r2SCAN+D3 predicts that 9R-barium ruthenium trioxide has a volume of 13.7 Å³ per atom. In experiments on BaRuO3 (R-3m), the volume is 13.78 Å³/atom (diffraction). vdW-DF-cx gives rock-salt HfN (Fm-3m) a volume of 11.5 Å³ per atom. Experimentally, HfN (Fm-3m) has a volume of 11.53 Å³/atom (diffraction). r2SCAN+D4 gives perovskite gadolinium manganite a volume of 11.5 Å³ per atom. Experimentally, it has a volume of 11.59 Å³/atom (diffraction). rVV10 gives Pd₂HfGa (Fm3̄m, No. 225) a volume of 16.9 Å³ per atom. PBE+D3 gives GaNb₄S₈ (F4̄3m, No. 216) a volume of 18.8 Å³ per atom. Measurements on it find a volume of 19.15 Å³/atom (50 K, diffraction). vdW-DF-cx predicts that Pb₂V₂O₅(SeO₃)₂ (P1̄, No. 2) has a volume of 13.9 Å³ per atom. When Pb2V2O5(SeO3)2 (P-1) is measured, the volume is 14.04 Å³/atom (293 K, diffraction). LAK gives anatase titanium(IV) oxide a volume of 11.6 Å³ per atom. Experiment gives it a volume of 11.36 Å³/atom (diffraction). r²SCAN predicts that Cu2MgSiS4 (Pmn21) has a volume of 18.6 Å³ per atom. When it is measured, the volume is 18.83 Å³/atom (293 K, diffraction). r²SCAN predicts that copper diphosphide (P2₁/c, No. 14) has a volume of 16.0 Å³ per atom. Experiment gives it a volume of 16.14 Å³/atom (diffraction). optB88-vdW gives gupeiite (triiron silicide) a volume of 11.0 Å³ per atom. In the lab, it shows a volume of 11.24 Å³/atom (diffraction). vdW-DF3-opt2 gives PbVO2(SeO3)F (Pbca) a volume of 14.4 Å³ per atom. In experiments on PbVO2(SeO3)F (Pbca), the volume is 14.46 Å³/atom (293 K, diffraction). LAK predicts that B2 MgAg (Pm3̄m, No. 221) has a volume of 19.1 Å³ per atom. Measurements on it find a volume of 16.85 Å³/atom (diffraction). HSE06 gives β-K2SO4-type dibarium silicate a volume of 16.0 Å³ per atom. In the lab, it shows a volume of 15.84 Å³/atom (diffraction). HSE06 predicts that Cd₁₂Ge₁₇B₈O₅₈ (P4̄, No. 81) has a volume of 11.1 Å³ per atom. In the lab, Cd12Ge17B8O58 (P-4) shows a volume of 11.02 Å³/atom (293 K, diffraction). PBE predicts that pyrite-type PtSb2 (Pa-3) has a volume of 23.4 Å³ per atom. As measured, it has a volume of 22.28 Å³/atom (diffraction). AFQMC predicts that cubic barium difluoride (Fm3̄m, No. 225) (single point on the r2SCAN geometry) (remark: in a supercell of 6 atoms, carried to the infinite crystal by the RPA) has a volume of 19.7 Å³ per atom. Measurements on it find a volume of 19.86 Å³/atom (diffraction). BEEF-vdW predicts that wurtzite-derived Zn₂PN₃ has a volume of 10.8 Å³ per atom. r2SCANh gives marokite (CaMn₂O₄) a volume of 10.8 Å³ per atom. Experiment gives CaMn2O4 (Pbcm) a volume of 10.82 Å³/atom (20 K, diffraction). HSE06+D3 predicts that Ni3S4 (Fd-3m) (remark: D3 may have made this false) has a volume of 15.5 Å³ per atom. As measured, Ni3S4 (Fd-3m) has a volume of 15.10 Å³/atom (diffraction). vdW-DF-cx gives diantimony trioxide (Fd3̄m, No. 227) a volume of 16.9 Å³ per atom. Experimentally, it has a volume of 17.10 Å³/atom (diffraction). optB86b-vdW predicts that C15 LuFe₂ (Fd3̄m, No. 227) has a volume of 14.7 Å³ per atom. vdW-DF2 gives nickel orthovanadate (Cmce, No. 64) a volume of 11.5 Å³ per atom. In experiments on it, the volume is 10.65 Å³/atom (diffraction). vdW-DF-cx gives Heusler Rh₂CuSn (Fm3̄m, No. 225) a volume of 14.5 Å³ per atom. In experiments on Rh2CuSn (Fm-3m), the volume is 14.51 Å³/atom (diffraction). revTPSS predicts that L21 Co₂VGa has a volume of 11.5 Å³ per atom. Measurements on it find a volume of 12.08 Å³/atom (diffraction). HSE06 predicts that GdRh₂Si₂ (I4/mmm, No. 139) has a volume of 16.3 Å³ per atom. PBE gives α-cuprous thiocyanate a volume of 16.8 Å³ per atom. In experiments on CuSCN (Pbca), the volume is 16.53 Å³/atom (diffraction). PET-OMat (a learned potential that was trained on PBE), at its own relaxed structure and not DFT's predicts that monoclinic hafnium dioxide (P2₁/c, No. 14) has a volume of 11.7 Å³ per atom. As measured, it has a volume of 11.53 Å³/atom (diffraction). revPBE predicts that spinel MnFe2O4 (Fd-3m) has a volume of 11.1 Å³ per atom. As measured, it has a volume of 10.96 Å³/atom (diffraction). HSEsol gives fcc elemental lead a volume of 29.7 Å³ per atom. In experiments on it, the volume is 30.33 Å³/atom (diffraction). r2SCANh gives fergusonite lanthanum orthoniobate (C2/c, No. 15) a volume of 13.9 Å³ per atom. As measured, it has a volume of 13.85 Å³/atom (diffraction). AM05 gives post-perovskite calcium iridate a volume of 11.2 Å³ per atom. When it is measured, the volume is 11.30 Å³/atom (100 K, diffraction). optB86b-vdW predicts that Cu₃SbSe₃ (Pnma, No. 62) has a volume of 20.4 Å³ per atom. When it is measured, the volume is 20.70 Å³/atom (diffraction).